First-principles data

formula, space group, system, theory, result, expt.
α-gallium oxide, -, ε_biax = -0.5% in the (11-20) plane, GFN1-xTB (tight binding), strain energy 0.345 meV per atom; average in-plane stress (tensile positive) -1.088 GPa, -
orthorhombic AlGa3AsP2Sb, Aem2, -, PET-OMat-S (machine-learned potential), bulk modulus B 63 GPa, -
monoclinic AgAuPd2, C2/m, 5 GPa, vdW-DF-cx, atomic volume 15.4 A^3/atom, -
ZrNiSn, F-43m, on the lattice of ZrPtSn, DFT-PBE, theoretical band gap 0.46 eV, unstrained ZrNiSn (F-43m): band gap 0.46 eV (activation of high-temperature resistivity)
cubic tellurium (Te), Pm-3m, -, WC+SOC, density of states N(E) averaged over approximately EF ± 0.2 eV 0.578 states/eV per atom; mean magnitude of the group velocity on the Fermi surface 14.17 10⁵ m/s, -
cubic Te3MoO12, Im-3m, -, DFT-PBEsol, CBM effective mass 0.31 m0, -
B2 CoFe, Pm-3m, -, DFT-PBE, net magnetization 2.25 Bohr magnetons per atom, saturation moment per atom 2.5 μB (0 K)
anatase-type zirconia, -, "+3% [001] uniaxial strain, lateral dimensions fixed", HSE06@PBE, theoretical band gap 5.94 eV, unstrained ZrO2 (phase not stated): band gap 5.8 eV (indirect)